Computed values

NaCl / PBE (remark: doubtful; without LO-TO splitting) / top zone-centre optical mode: 154 cm-1; vs observed: NaCl (Fm-3m): highest zone-centre phonon 164 cm⁻¹ (film, far-infrared transmission)
cubic Rb2HgCrF6 [Fm-3m, #225] / WC / computed electronic band gap: 0.0 eV
orthorhombic FeSeO4 [Cmcm, #63] / MACE-MPA-0 (machine-learned potential) (remark: not the ground state; doubtful: it relaxed to a cell whose proportions differ from the given one's by over 8%) / GH: 40.15 GPa / E_VRH: 101.9 GPa / VRH Poisson's ratio: 0.269 / polycrystalline longitudinal sound velocity: 5.439 km s⁻¹ / transverse wave speed cT in a polycrystalline solid: 3.058 km s⁻¹ / θD from elastic constants: 432.9 K
hexagonal MnTe [P6_3/mmc, #194], uniaxial strain ε = +2% along [11-20] / PBEsol (remark: not the ground state) / mass density: 7.211 g/cc; vs observed: unstrained MnTe (hexagonal, P63/mmc): density 6 g/cm³ (298 K)
tetragonal Rb2HI [P4/mmm, #123], under 1 GPa / PBE0@PBE / computed electronic band gap: 4.4 eV
orthorhombic V3Fe2Ir [Pmma, #51] / PBE / largest on-site spin moment: 0.000 Bohr magnetons
Zr2Si3C4Ge [R3m] / r2SCAN (remark: doubtful: it includes the strain energy of another functional's geometry) / formation energy per atom: -0.1 eV atom⁻¹
orthorhombic FeCoPtNi [Pmmm, #47] / LDA / electronic density of states near the Fermi level (within about 0.2 eV): 0.755 states/eV per atom / spin polarization around the Fermi energy: -30.72 % / largest on-site spin moment: 2.807 Bohr magnetons
L11 PdPt [R-3m, #166] / MACE-MPA-0 (machine-learned potential) / volume per atom: 15 Å³/atom
orthorhombic ordered KCl0.6Br0.4 [Immm, #71] / PBEsol / computed electronic band gap: 4.5 eV
B1 HfC / LDA / electronic density of states near the Fermi level (within about 0.2 eV): 0.142 states/eV per atom / GH: 202.3 GPa / E_VRH: 485.8 GPa / elastic stiffness coefficient c11: 587.9 GPa / elastic stiffness coefficient c12: 111.9 GPa / elastic stiffness coefficient c44: 181.4 GPa; vs observed: shear modulus 195 GPa (room-temperature experiment of Brown et al. 1966), Young's modulus 460 GPa, C11 500 GPa, C12 114 GPa (B1 NaCl, 298 K), C44 180 GPa (B1 NaCl, 298 K)
Mo4SeTe7 [P3m1] / rev-vdW-DF2 / harmonic average of the effective mass of holes over crystal directions: 1.472 m₀
hexagonal VTaC2 [P-6, #174] / PBEsol (remark: doubtful: the average over energy may be far from the value at the Fermi level itself, and can even change the other way) / electronic density of states near the Fermi level (within about 0.4 eV): 0.489 states/eV per atom
rhombohedral MgAl [R-3m, #166] / PBEsol / mass density: 2.223 g/cc / mean nearest-neighbour distance: 2.972 angstrom / unit-cell edge length a: 3.035 angstrom / length of lattice vector c: 14.40 angstrom / Mg-site bond length averaged over the 12 nearest neighbours: 3.004 angstrom
monoclinic ordered WSe0.75Te1.25 [Pm, #6] / r2SCAN / electronic density of states near the Fermi level (within about 0.4 eV): 0.216 states/eV per atom
tetragonal Mg6CdZnO8 [P4/mmm, #123], uniaxial strain ε = +2% along [001] / GLLB-SC / harmonic average of the effective mass of holes over crystal directions: 0.695 m₀
trigonal Hf2ZrO6 [P-3m1, #164] / PET-MAD-S 1.6 (machine-learned potential) / volume per atom: 11 Å³/atom
trigonal Mg2CdZnS4 [P3m1, #156] / r2SCAN / conduction-band effective mass: 0.23 m₀
triclinic Ga6P3As2Sb [P1, #1] / LDA (remark: doubtful: it includes the strain energy of another functional's geometry) / formation energy per atom: -0.3 eV atom⁻¹
Ta2O5 [Cmmm] / PET-MAD-S 1.6 (machine-learned potential) / volume per atom: 14 Å³/atom; vs observed: Ta2O5 (Pmmm): volume 12.73 Å³/atom (diffraction)
2H-GaAs, (0001) biaxial strain, ε = +1.2% / Tersoff (force field) / strain-induced change in total energy: 2.703 meV atom⁻¹ / half-trace of the in-plane stress tensor (compression negative): 1.583 GPa
trigonal AgSbSe2 [P3m1, #156], under 2 GPa / HSE06 / computed direct gap Eg,dir: 0.665 eV
Sr2AlNbO6 [P4/mmm] / PBEsol (remark: doubtful) / harmonic average of the effective mass of holes over crystal directions: 1.351 m₀
tetragonal ReWMo2O12 [I4mm, #107] / SCAN / electronic density of states near the Fermi level (within about 0.4 eV): 0.139 states/eV per atom